Computed values

We ran PBE on monoclinic Co2Pt2SiGe (Pm, no. 6) and found that its theoretical VBM–CBM gap is 0.00 eV. We ran GW (G0W0@PBEsol) on cubic SZO and found that its theoretical VBM–CBM gap is 4.99 eV. When trigonal CdZn3S4 (P3m1, no. 156) is calculated with PBEsol, the theoretical VBM–CBM gap is 1.51 eV. Experiment gives Cd0.25Zn0.75S (alloy, P63mc) a band gap of 3.2 eV (film, optical absorption). We ran HSE06@PBE on monoclinic CdZnTe2 (Cm, no. 8) (+1.5% biaxial strain parallel to (001)) and found that its theoretical VBM–CBM gap is 1.56 eV. We ran HSE06@PBE on Mo2Se3Te (P-3m1) (P-3m1 order with 24% unlike pairs) and found that its theoretical VBM–CBM gap is 0.74 eV. When Mo2Se3Te (alloy, P63/mmc) is measured, the optical gap is 1.42 eV (1 layer, photoluminescence peak). When α-boron (-2.4% biaxial strain parallel to (10-10)) is calculated with GW (G0W0@PBE), the theoretical VBM–CBM gap is 1.83 eV. Experiment gives unstrained B (phase not stated) a band gap of 1.55 eV (298 K). When cubic PbZrO3 (Pm-3m) is calculated with LAK, the theoretical VBM–CBM gap is 2.87 eV. When YTaBr2Cl6 (P1) is calculated with HSE06@PBE, the theoretical VBM–CBM gap is 3.00 eV. We ran PBE+D3(BJ)-ATM on MoSi2-type Au2Al and found that its theoretical VBM–CBM gap is 0.00 eV. Experimentally, Au2Al (phase not stated) has a band gap of 0 eV (metallic, no gap). We ran r2SCAN on monoclinic SnSSe (Cm, no. 8) and found that its theoretical VBM–CBM gap is 0.84 eV. Experiment gives SnSSe (alloy, P-3m1) a band gap of 1.59 eV (nanostructure, diffuse reflectance). We ran rev-vdW-DF2 on Cd5SeTe4 (I4/mmm) and found that its theoretical VBM–CBM gap is 0.00 eV. In the lab, Cd5SeTe4 (alloy, F-43m) shows a band gap of 1.43 eV (photoluminescence). We ran PBEsol on orthorhombic TiCoCu (Imma, no. 74) and found that its theoretical VBM–CBM gap is 0.00 eV.